First-principles data

Calculations on tetragonal CHN (under an applied pressure of 3 GPa) with HSE06+D3 (remark: doubtful) yield a directionally averaged hole effective mass (harmonic mean) of 2.057 m₀.
With PET-OMat-S (machine-learned potential), we obtain for Tl2SCl4Br2 (space group I4/mmm) a heat of formation of -0.7 eV/atom.
Calculations on CrN4Sc3 (space group P2/c, No. 13) with PBEsol+DMFT (remark: not the ground state) yield a maximum PM-phase persistent d-shell moment of 2.840 Bohr magnetons and a max. d-shell μ_inst of 3.079 Bohr magnetons.
Calculations on xenon (Xe) (space group P63/mmc, No. 194) (under an applied pressure of 3 GPa) with HSE06+D3 yield a mean atomic volume of 45 Å³/atom.
With r2SCAN+rVV10, we obtain for Mg3Al2O6 (space group R3m) a computed minimum vertical band gap of 4.511 eV.
With HSE06 hybrid DFT, we obtain for double perovskite La2NaO6Ta a computed energy gap of 5.7 eV.
Calculations on Ti5Mg3 (space group Cmmm) with PET-MAD-S 1.6 (machine-learned potential) yield a heat of formation of 0.2 eV/atom.
With DFT-LDA, we obtain for Co5Pd2 (space group Immm) (no spin) (remark: doubtful: it includes the strain energy of another functional's geometry) a relative energy (reference: run with ferromagnetic initial moments) of 137.8 meV per Co atom.
Calculations on MnNi4Pt3 (space group P4/mmm, No. 123) (+0.5% (001) biaxial strain) with HSE06 hybrid DFT (remark: not the ground state) yield an average DOS within approximately ±0.2 eV of the Fermi level of 0.377 states/eV per atom, a spin polarization near EF of -43.11 % and a maximum spin magnetic moment on a single atom of 3.917 Bohr magnetons.
Calculations on BeHgP (space group P63/mmc, No. 194) with revTPSS yield an average DOS within approximately ±0.2 eV of the Fermi level of 0.288 states/eV per atom.
With r2SCAN meta-GGA, we obtain for AgF4Ni (space group Cmmm, No. 65) a heat of formation of -1.7 eV/atom.
With PET-OMat-S (machine-learned potential), we obtain for Al3Lu9O2 (space group P-3m1, No. 164) a frequency of the lowest Γ-point optical mode (negative values denote imaginary frequencies) of 46.39 cm⁻¹.
With rev-vdW-DF2, we obtain for cubic lanthanum ferrite (space group Pm-3m, No. 221) (remark: doubtful) a heat of formation of -2.6 eV/atom. As measured, LaFeO3 (Pnma) has a formation enthalpy of -1374 kJ/mol (298 K).
Calculations on CuMn2Ni5 (space group I4/mmm, No. 139) with DFT (PBEsol) yield a mean atomic volume of 11 Å³/atom.
With r2SCAN meta-GGA, we obtain for CeGa3Ir (space group I4mm, No. 107) an average DOS within approximately ±0.2 eV of the Fermi level of 0.967 states/eV per atom.
Calculations on ordered Ba0.5Ca0.5Mg2Sb2 (space group Cmmm, No. 65) (in the unit cell of BaCaMg4Bi4) with HSE06 hybrid DFT yield a computed minimum vertical band gap of 0.926 eV.
Calculations on Hg3STe2 (space group P1, No. 1) with HSE06 hybrid DFT yield a density ρ of 7.548 g/cc, a mean nearest-neighbour distance of 2.524 Å, a unit-cell edge length a of 4.708 Å, a b of 8.192 Å and a cell parameter along the c axis of 11.16 Å.
With HSE06+D3(BJ), we obtain for Cu2Te (space group C2/m) an average DOS within approximately ±0.2 eV of the Fermi level of 0.166 states/eV per atom.
With SCAN+rVV10, we obtain for SSnTe (space group P21/m, No. 11) a heat of formation of -0.3 eV/atom.
With r2SCAN meta-GGA, we obtain for In4GaAs5 (space group I-4) a unit-cell edge length a of 9.513 Å, a cell parameter along the c axis of 6.022 Å, a density ρ of 5.506 g/cc and a mean nearest-neighbour distance of 2.552 Å.
With PET-OMat-S (machine-learned potential), we obtain for Co3Mo2Ru (space group R-3m, No. 166) a frequency of the lowest Γ-point optical mode (negative values denote imaginary frequencies) of -76.61 cm⁻¹.
Calculations on AgGa2Pd (space group P4/mmm, No. 123) with DFT (PBEsol) yield a mean atomic volume of 15 Å³/atom.
Calculations on Ba6SiGeO2 (space group I-42m) (-3% uniaxial strain along [110]) with r2SCAN meta-GGA yield a unit-cell edge length a of 7.478 Å, a cell parameter along the c axis of 10.86 Å, a density ρ of 5.235 g/cc, a mean nearest-neighbour distance of 2.838 Å, a d_min(Ge–first shell) of 3.416 Å and a maximum first-shell Ge–neighbour separation r_max of 3.739 Å.
Calculations on wolframite-type magnesium tungstate (space group P2/c, No. 13) (+1% biaxial strain in (001), no Poisson relaxation) with DFT-LDA (remark: doubtful) yield a directionally averaged hole effective mass (harmonic mean) of 3.796 m₀.